Calculated properties

1. Ba3La (#65): PET-OMat-S (machine-learned potential) formation enthalpy 0.1 eV atom⁻¹
2. MgScNO (#123), -2.4% uniaxial strain along [001]: LDA strain energy per atom 7.010 meV/atom, axial stress under uniaxial loading (tensile positive) -9.421 GPa
3. ZrRuIrAl (F-43m): PET-OMat-S (machine-learned potential) formation enthalpy -0.9 eV atom⁻¹
4. CsCaScF6 (#174): r2SCAN lowest optical-branch frequency at the BZ center (negative for an imaginary mode) 71.79 cm-1, average ε_∞ 2.609, n_avg (long-wavelength limit, mean over directions) 1.615, n_e − n_o 0.066
5. RbHI2 (#140): HISS calculated bandgap energy 5.1 eV
6. CN2OS2 (P212121): DD-r2SCANH calculated bandgap energy 4.8 eV
7. TiNb3CN3 (#221): PBEsol formation enthalpy -1.2 eV atom⁻¹
8. scandium orthoniobate (#12): PBEsol volume per atom 14 Å^3/atom
9. NbTa2Mo3 (Cmm2): PBEsol density of states within about 0.2 eV of the Fermi energy 0.706 states/eV per atom, shear modulus (VRH average) 83.21 GPa, isotropic Young's modulus in the Voigt–Reuss–Hill (VRH) scheme 223.2 GPa, intraband plasma frequency ω_p (isotropic average) 7.057 eV, direction-averaged ρλ 7.245 10⁻¹⁶ Ω m², VRH Poisson's ratio 0.342
10. AgCu2PS4 (#31), +1.6% uniaxial strain along [010]: r2SCAN (remark: without LO-TO splitting) highest Γ-point phonon frequency 499 cm-1
11. ScSeF (#194): GW (G0W0 from r2SCAN) calculated bandgap energy 2.4 eV
12. ScMnFe4 (#216): r2SCAN net spin moment 2.2 μ_B/atom
13. Ga2SeS (#160): HSE06 calculated bandgap energy 0.0 eV
14. Hf2Nb3N4 (#164): OFR2 formation enthalpy -1.5 eV atom⁻¹
15. AcCuOTe (#129), +2% biaxial strain in the (001) plane: TM volume per atom 21 Å^3/atom
16. MgCd2S3 (#164), -0.5% biaxial strain in the (0001) plane: PET-OMAD-S (machine-learned potential) volume per atom 19 Å^3/atom
17. Pb4Zr3O10 (#139): MACE-MPA-0 (machine-learned potential) (remark: without LO-TO splitting) highest Γ-point phonon frequency 727 cm-1
18. Si4GePd3 (#146): rMS-RPBEl formation enthalpy -0.1 eV atom⁻¹
19. SrB2SiS6 (#1): PBEsol static dielectric constant κ 12
20. silicon monophosphide (#164): r2SCAN+rVV10 (remark: without LO-TO splitting) highest Γ-point phonon frequency 559 cm-1; vs expt.: SiP (Cmc21): highest zone-centre phonon 554 cm⁻¹ (polarised Raman)
21. BeZn5SSe5 (#6): r2SCAN formation enthalpy -0.9 eV atom⁻¹
22. Sr2RuInO6 (#225): PBEsol (remark: not the ground state) volume per atom 13 Å^3/atom
23. MoAu2Ag (#123): LDA calculated bandgap energy 0.0 eV
24. Li2InAlS2Se2 (P1): r2SCAN (remark: without LO-TO splitting) highest Γ-point phonon frequency 426 cm-1